r2SCAN run on NiAl2 (Immm), (001) surface, 8.0 Å film finished: vacuum work function = 4.16 eV
PBEsol run on CoFe intermetallic (Cmmm), (1 0 0) face, thickness t = 5.6 Å finished: mean nearest-neighbour distance = 2.335 Å, slab thickness between the outermost nuclei = 4.130 Å, shortest interatomic contact = 2.325 Å
PBEsol run on magnesium zinc oxide MgZn₂O₃ (P31m), neutral Mg on the Zn site (Mg_{Zn}) (site 2 of 2), supercell of 36 atoms finished: computed width of the largest electronic gap close to EF = 1.507 eV, computed occupied-unoccupied gap = 1.507 eV; vs experimental value: MgZn2O3 (alloy, P63mc): band gap 3.99 eV (film, optical transmission)
WC run on strontium calcium tungsten oxide SrCaW₂O₈ (I-4), Ta replacing W (Ta_{W}) (site 1 of 2), 1 out of 4 finished: net spin magnetic moment per cell = 1 μ_B, maximum spin magnetic moment on a single atom = 0.157 μ_B
PBE+D3(BJ) run on WMoS₃Se (Cm), 2D form, 3-layer (remark: doubtful) finished: E_vac − E_CBM = 4.94 eV
LDA run on Janus SnSSe (P3m1), sheet, 3 layers (remark: doubtful) finished: IP = 5.91 eV
rev-vdW-DF2 run on Sn₂SSe₃ (Pc), 2D form, 1 monolayer (remark: doubtful) finished: IP = 6.21 eV
WC run on rock-salt AlAs, (1 1 0) face, thickness t = 13.0 Å (remark: doubtful: it includes the strain energy of another functional's geometry) finished: E_surf = 0.84 J/m^2
rev-vdW-DF2 run on FeSi-type RuGe, (0 0 1) face, thickness t = 4.9 Å finished: vacuum work function = 4.88 eV
r2SCAN run on Fe₂PtNi₉ intermetallic (P4/mmm) finished: density of electronic states g(E) within roughly 0.4 eV on either side of the Fermi level = 0.862 states/eV per atom, spin polarization near the Fermi level = -60.40 %, maximum spin magnetic moment on a single atom = 3.161 μ_B
MACE-MPA-0 (machine-learned potential) run on GeSi₉ (Cm), neutral Cu interstitial defect (Cuᵢ), 30-atom supercell, Si-rich conditions finished: energy of formation = 1.21 eV
PBE run on PbFCl-type PbFI, 2D form, 2-layer finished: IP = 6.23 eV
HSE06@PBE run on SnGe₂SeTe₂ (P3m1), (11-20) face, thickness t = 8.5 Å finished: E_vac − E_CBM = 3.93 eV
PBEsol run on AlB2N3 (I-4m2), (100) surface, 8.1 Å film finished: E_vac − E_CBM = 3.95 eV
vdW-DF-C09 run on scandium aluminum nitride ScAlN₂ (P3m1), (11-20) face, thickness t = 5.0 Å finished: E_vac − E_CBM = 2.46 eV
PBEsol run on scandium aluminum indium nitride Sc₄AlInN₆ (C2/m), (0 1 0) face, thickness t = 14.0 Å finished: E_vac − E_CBM = 2.94 eV
PBEsol run on W₂GeSi₃ (Amm2), (0 1 0) face, thickness t = 4.6 Å finished: vacuum work function = 4.63 eV
SevenNet-0 (machine-learned potential) run on scandium tantalum niobium oxide Sc₂TaNbO₈ (C2) finished: Hill shear modulus = 52.18 GPa, Young's modulus E in the Hill approximation = 138.4 GPa, highest Γ-point phonon frequency of the simulation cell = 775.1 cm-1, VRH Poisson's ratio = 0.327, speed of sound (longitudinal, polycrystalline) = 5.835 km s⁻¹, vt (polycrystal) = 2.961 km s⁻¹
r2SCAN run on cesium barium lead bromide Cs₈BaPbBr₁₂ (R-3) (remark: doubtful: it includes the strain energy of another functional's geometry) finished: mixing energy relative to Cs₄PbBr₆ and Cs₄BaBr₆ in the R-3c structure = 0.217 meV per atom
PBE run on Na₂Mg₂SbAs (Pmma), (1 1 0) face, thickness t = 9.0 Å finished: IP = 4.03 eV
r2SCAN+rVV10 run on lead selenide PbSe, thin film exposing the (110) face, approx. thickness 13 Å, Ge instead of the outermost Pb finished: E_vac − E_CBM = 4.83 eV
PBE+D3(BJ) run on 1T-TiSe₂ (P-3m1) finished: cell parameter a = 3.482 Å, c lattice constant = 5.845 Å, ρ_calc = 5.569 g/cm3, mean nearest-neighbour distance = 2.541 Å, mean interlayer d-spacing = 5.845 Å; vs experimental value: a = 3.539, c = 6.008 Å (1T high-temperature phase, single crystal, 300 K, synchrotron single-crystal XRD), density 5.26 g/cm³ (hexagonal)
HSE06 run on cotunnite-type BaH₂, Sc replacing Ba (Sc_{Ba}), 1 out of 8 finished: computed width of the largest electronic gap close to EF = 2.594 eV, computed occupied-unoccupied gap = 0.482 eV, maximum spin magnetic moment on a single atom = 0.036 μ_B
PBEsol run on NbAsP (C2/m), neutral Nb on the P site (Nb_{P}), supercell of 36 atoms finished: greatest distance moved by any host atom = 0.301 Å
PBEsol run on lanthanum ruthenium silicide LaRu₃Si₂ (P6/mmm), Zr replacing La (Zr_{La}), 1 out of 9 (remark: doubtful: the cells may differ in a second way, such as a distortion that only some of them made, so their differences needn't come from the stated change) finished: avg. dopant–NN distance (20 neighbors) = 3.266 Å
SevenNet-0+D3(BJ) (machine-learned potential) run on W₄S₅Te₃ (Pm), neutral S-site vacancy (V_{S}) (site 1 of 5), relative to the pure elements, supercell of 24 atoms finished: energy of formation = 3.75 eV
r2SCAN run on In₆P₅Sb (P1), Sn replacing P (Sn_{P}) (site 4 of 5), 1 out of 15 (remark: doubtful: it includes the strain energy of another functional's geometry) finished: ΔE_sub = 1.71 eV
PBE run on L12 PdPt₃ finished: formation energy from the elements = -0.02 eV/atom
PBE run on magnesium zinc oxide MgZnO₂ (Pmn2₁), (1 0 0) face, thickness t = 6.6 Å finished: computed bandgap = 2.19 eV; vs experimental value: Mg0.5Zn0.5O (alloy): band gap 4.5 eV (film, metastable solid solution)
PBE run on B₆P (R-3m), neutral B-site vacancy (V_{B}) (next to 6 B), 28-atom supercell, P-rich conditions finished: energy of formation = 4.53 eV
PBEsol run on magnesium zinc oxide Mg₃Zn₅O₈ (P3m1), Al replacing Zn (Al_{Zn}) (site 5 of 5), 1 out of 15 finished: cell parameter a = 3.261 Å, c lattice constant = 20.60 Å, avg. dopant–NN distance (4 neighbors) = 1.808 Å, atomic volume change ΔΩ/Ω0 = 0.000 %
r2SCAN run on BaFe₂P₂O₈ (P-1), (1 0 0) face, thickness t = 4.0 Å finished: IP = 4.72 eV